DFT results

| formula | symmetry | system | method | remark | result | measured |
|---|---|---|---|---|---|---|
| K3Na6As2P | Immm, no. 71 | - | PBEsol | - | mean atomic volume 24.1 Å^3/atom | - |
| In3NAsSb | P3m1, no. 156 | +1% strain along [1-100], no Poisson relaxation | PBEsol | - | calculated Eg 0.00 eV | - |
| PbB2SeS3 | C2 | - | r2SCAN | - | me* 0.84 m0 | - |
| GaB2N2P | I-4m2, no. 119 | at a pressure of 3 GPa | PBEsol | - | mean atomic volume 9.4 Å^3/atom | - |
| Li2PbGeS4 | I-42m | +2.4% uniaxial strain along [001], other dimensions held | HSE06 | - | calculated direct band gap 3.049 eV | - |
| FeCo2Ga4 | I4/mmm, no. 139 | - | BEEF-vdW | - | magnetic moment 0.00 μB/atom | - |
| Hg4MgS4Se | R3m | - | PBEsol | - | C44 13.20 GPa; Voigt-Reuss-Hill Poisson ratio ν_VRH 0.376; longitudinal wave speed cL in a polycrystal 3.405 km s⁻¹; polycrystalline shear wave velocity 1.520 km s⁻¹; Debye temperature derived from elastic moduli 173.5 K | - |
| HfTiNbAu | P4mm, no. 99 | - | mBEEF | - | electronic DOS in a window of about ±0.2 eV centered on the Fermi energy 0.987 states/eV per atom; mean Fermi velocity ⟨vF⟩ 3.742 10⁵ m/s | - |
| TiV | Imma | - | HSE06 | without LO-TO splitting | highest Γ-point phonon frequency 338 cm⁻¹ | - |
| Pt2ZnGa2 | P-3m1 | - | WC | - | calculated Eg 0.00 eV | - |
| ordered ZnS0.375Se0.125Te0.5 | P3m1, no. 156 | - | BLYP | doubtful: it includes the strain energy of another functional's geometry | ΔHf -0.60 eV atom⁻¹ | - |
| ordered SnS0.2Se0.2Te0.6 | Cm, no. 8 | - | PET-MAD-S 1.6 (machine-learned potential) | without LO-TO splitting | highest Γ-point phonon frequency 203 cm⁻¹ | - |
| Ru5Ni | P-6m2, no. 187 | uniaxially strained by +3.6% along [1-100] | PBEsol | - | mean atomic volume 13.2 Å^3/atom | - |
| Ag2InScO4 | P-3m1 | - | MACE-MPA-0+D3(BJ) (machine-learned potential) | - | mean atomic volume 14.5 Å^3/atom | - |
| Cu2HgSnS2Te2 | Fmm2, no. 42 | - | WC | - | calculated Eg 0.00 eV | - |
| Ba2MgRh | R3m, no. 160 | - | SCAN | - | ΔHf -0.25 eV atom⁻¹ | - |
| Zn3CdBi2P2N8 | P1 | - | r2SCAN | - | ΔHf -0.14 eV atom⁻¹ | - |
| CoSi2 | I4/mcm | at 1.5 GPa | optB88-vdW | - | mean atomic volume 12.2 Å^3/atom | CoSi2 (Fm-3m) at ambient pressure: volume = 12.87 Å³/atom (diffraction) |
| Na3MoO3F3 | R3, no. 146 | under biaxial strain of -4.5% in the (0001) plane, other dimensions fixed | r2SCAN | - | energy relative to the unstrained structure 25.47 meV atom⁻¹; average in-plane stress (tensile positive) -7.746 GPa | - |
| Ag2Zn4AlSi | P-6m2, no. 187 | - | LDA | - | calculated Eg 0.00 eV | - |
| yttrium orthoniobate | C2/m, no. 12 | - | r2SCAN | - | me* 1.25 m0 | - |
| Ni3CuSi2 | P6/mmm, no. 191 | - | MACE-MPA-0 (machine-learned potential) | - | bulk modulus B 149 GPa | - |
| ordered InSe0.25S0.75 | Cm, no. 8 | (100) in-plane biaxial strain of +0.5% | r2SCAN+D3(BJ) | - | lattice constant a 16.58 Å; unit-cell edge length b 3.936 Å; lattice constant c 6.810 Å; volumetric mass density 4.785 g/cc; average nearest-neighbour interatomic distance 2.544 Å; shortest center-to-vertex distance in the S coordination polyhedron 2.524 Å | - |
| MoPtGe | P2_1/m, no. 11 | - | HSE06 | - | mean atomic volume 15.2 Å^3/atom | - |